Simulation summary

FeNi3 (R-3m) by DFT-PBE → electronic density of states near the Fermi level (within about 0.2 eV) 1.220 states/eV per atom, mean Fermi velocity ⟨vF⟩ 2.678 10⁵ m/s, spin polarization near EF -71.65 %, maximum local spin moment 2.622 μB [measured: FeNi3 (Pm-3m): ordered moment = 3 μB (for Fe, ordered alloy, approximate value, neutron scattering)]
AlNiRuTi (P4mm) by DFT-PBE → electronic density of states near the Fermi level (within about 0.2 eV) 0.374 states/eV per atom
CoIr (R-3m), -0.8% uniaxial deformation along [11-20] by DFT (LDA) (remark: not the ground state) → electronic density of states near the Fermi level (within about 0.2 eV) 1.484 states/eV per atom, mean Fermi velocity ⟨vF⟩ 3.790 10⁵ m/s, spin polarization near EF -3.35 %, maximum local spin moment 1.261 μB, E(ε) − E(0) 1.362 meV atom⁻¹, uniaxial stress (tension positive) -4.384 GPa
half-Heusler SnAuMg, -1.2% uniaxial deformation along [110] by DFT-PBEsol → electronic density of states near the Fermi level (within about 0.2 eV) 0.341 states/eV per atom, mean Fermi velocity ⟨vF⟩ 9.977 10⁵ m/s, E(ε) − E(0) 0.981 meV atom⁻¹, uniaxial stress (tension positive) -1.085 GPa
NiIrRuCu (F-43m) by DFT-PBE → electronic density of states near the Fermi level (within about 0.2 eV) 1.204 states/eV per atom, mean Fermi velocity ⟨vF⟩ 1.982 10⁵ m/s
CoRu2Mo (P4/mmm) by DFT-PBE → electronic density of states near the Fermi level (within about 0.2 eV) 0.888 states/eV per atom, mean Fermi velocity ⟨vF⟩ 3.920 10⁵ m/s, G_VRH 156.5 GPa, modulus of elasticity (Hill average) 396.8 GPa, C11 433.6 GPa, C12 192.9 GPa
SnInK (F-43m) by SCAN (remark: doubtful) → electronic density of states near the Fermi level (within about 0.2 eV) 0.087 states/eV per atom
Ni6FeMn (P4/mmm), -0.8% uniaxial deformation along [001] by DFT-PBE → electronic density of states near the Fermi level (within about 0.2 eV) 0.741 states/eV per atom, spin polarization near EF -38.92 %, maximum local spin moment 3.371 μB, E(ε) − E(0) 0.352 meV atom⁻¹, uniaxial stress (tension positive) -1.296 GPa
LiMo3Te6 (P-3m1) by PBE+D3(BJ) → electronic density of states near the Fermi level (within about 0.2 eV) 0.540 states/eV per atom
HgPt5P (P4/mmm), ε_biax = +3.6% in the (001) plane, all other strains zero by optB88-vdW → electronic density of states near the Fermi level (within about 0.2 eV) 0.575 states/eV per atom
WCuSr2O6 (Fm-3m) by DFT (LDA) → electronic density of states near the Fermi level (within about 0.2 eV) 0.223 states/eV per atom, spin polarization near EF -57.45 %, maximum local spin moment 0.618 μB [measured: WCuSr2O6 (I4/m): ordered moment = 0.57 μB (for Cu, at 3 K, by neutron diffraction, on a powder)]
face-centered cubic Co by DFT-PBEsol → electronic density of states near the Fermi level (within about 0.2 eV) 1.142 states/eV per atom, mean Fermi velocity ⟨vF⟩ 3.742 10⁵ m/s, spin polarization near EF -73.83 %, G_VRH 113.7 GPa, modulus of elasticity (Hill average) 294.1 GPa, C11 326.4 GPa [measured: Young's modulus = 199.7 GPa (β (fcc), 298 K), C11 = 225 GPa (298 K); Co (P63/mmc): shear modulus = 78.5 GPa (298 K)]
Hf2CSi (Pmmn), under an applied pressure of 12 GPa by DFT-PBE → electronic density of states near the Fermi level (within about 0.2 eV) 0.245 states/eV per atom
PtPdNi2 (Pmmm) by DFT (LDA) → electronic density of states near the Fermi level (within about 0.2 eV) 1.643 states/eV per atom, mean Fermi velocity ⟨vF⟩ 2.377 10⁵ m/s, spin polarization near EF -60.43 %, maximum local spin moment 0.755 μB
NiIrGeSi (Pm) by DFT (LDA) → electronic density of states near the Fermi level (within about 0.2 eV) 0.182 states/eV per atom
In2B2AsSb3 (Pmm2) by PBEsol+D3(BJ) → electronic density of states near the Fermi level (within about 0.2 eV) 0.158 states/eV per atom
PdIrGeSi (Pm) by DFT (r2SCAN) → electronic density of states near the Fermi level (within about 0.2 eV) 0.181 states/eV per atom
Cu3Au-type MnNi3 by DFT-PBEsol → electronic density of states near the Fermi level (within about 0.2 eV) 1.122 states/eV per atom, spin polarization near EF 10.19 %, G_VRH 106.2 GPa, modulus of elasticity (Hill average) 271.3 GPa, C11 289.3 GPa, C12 159.3 GPa
FeCl2 (P4_2/mnm) by AM05 (remark: not the ground state) → electronic density of states near the Fermi level (within about 0.2 eV) 1.163 states/eV per atom, spin polarization near EF -100 %, maximum local spin moment 3.563 μB [measured: FeCl2 (hexagonal, R-3m): ordered moment = 4.4 μB (for Fe, neutron diffraction)]
Cu2Li (P6/mmm) by DFT-PBEsol → electronic density of states near the Fermi level (within about 0.2 eV) 0.279 states/eV per atom, mean Fermi velocity ⟨vF⟩ 9.917 10⁵ m/s, polarization-averaged intraband plasma energy 7.775 eV, basal-plane Drude plasma energy ħω_p 7.367 eV, intraband plasma frequency ωp (E ∥ c) 8.534 eV, orientation-averaged ρλ product 8.220 10⁻¹⁶ Ω m²
β′-ZnAg by DFT-PBE → electronic density of states near the Fermi level (within about 0.2 eV) 0.245 states/eV per atom, mean Fermi velocity ⟨vF⟩ 15.02 10⁵ m/s
Zn2BeSe3 (Immm) by DFT-PBEsol (remark: doubtful) → electronic density of states near the Fermi level (within about 0.2 eV) 0.218 states/eV per atom
FeCuCa2O4 (P4/mmm), ε_biax = +3.6% in the (001) plane, all other strains zero by PBE+rVV10L → electronic density of states near the Fermi level (within about 0.2 eV) 0.255 states/eV per atom, spin polarization near EF -41.63 %, maximum local spin moment 3.191 μB, E(ε) − E(0) 35.54 meV atom⁻¹, average in-plane stress (σxx + σyy)/2 (tensile > 0) 12.43 GPa
InPdAg2Au (R3m), under biaxial strain of -3.6% in the (0001) plane by DFT (LDA) → electronic density of states near the Fermi level (within about 0.2 eV) 0.323 states/eV per atom
ZnPbSiS4 (R3m), under an applied pressure of 4.5 GPa by PBE+D3(BJ) → electronic density of states near the Fermi level (within about 0.2 eV) 0.278 states/eV per atom
MnSnSe3 (R3), +2% uniaxial strain along [0001], other dimensions held by DFT-PBEsol → electronic density of states near the Fermi level (within about 0.2 eV) 0.408 states/eV per atom, spin polarization near EF 8.98 %, maximum local spin moment 3.932 μB
WNbS3Te (P3m1), under biaxial strain of +1.6% in the (0001) plane by rev-vdW-DF2 → electronic density of states near the Fermi level (within about 0.2 eV) 0.482 states/eV per atom
ordered Ge0.25Si0.75 (C2) by DFT-PBE → electronic density of states near the Fermi level (within about 0.2 eV) 0.100 states/eV per atom
MoZrN2 (P4/mmm) by DFT (LDA) → electronic density of states near the Fermi level (within about 0.2 eV) 0.659 states/eV per atom, mean Fermi velocity ⟨vF⟩ 5.042 10⁵ m/s
Ru (Fm-3m) by DFT-PBE → electronic density of states near the Fermi level (within about 0.2 eV) 1.099 states/eV per atom, mean Fermi velocity ⟨vF⟩ 6.711 10⁵ m/s, G_VRH 188.5 GPa, modulus of elasticity (Hill average) 470.6 GPa, C11 478.0 GPa, C12 227.7 GPa [measured: Ru (P63/mmc): Young's modulus = 414 GPa (annealed); Ru (hcp, P63/mmc): shear modulus = 173 GPa (298 K, annealed)]
Ta3NbC4 (C2/m), +1% uniaxial strain along [001], other dimensions held by DFT (r2SCAN) → electronic density of states near the Fermi level (within about 0.2 eV) 0.324 states/eV per atom, E(ε) − E(0) 2.033 meV atom⁻¹, uniaxial stress (tension positive) 5.878 GPa
WTaS2Se2 (P3m1), ε_biax = -4.5% in the (0001) plane, all other strains zero by rSCAN → electronic density of states near the Fermi level (within about 0.2 eV) 0.462 states/eV per atom